Benchmark for Na2GeTeO6 (P-31c)

### Volume
| source | value | notes |
|---|---|---|
| HSE06 | 12.02 Å³/atom | calculated |
| r2SCAN | 11.96 Å³/atom | calculated |
| PBE | 12.6 Å³/atom | calculated |
| HSE06+D3 | 11.56 Å³/atom | calculated |
| expt. | 11.96 Å³/atom | diffraction |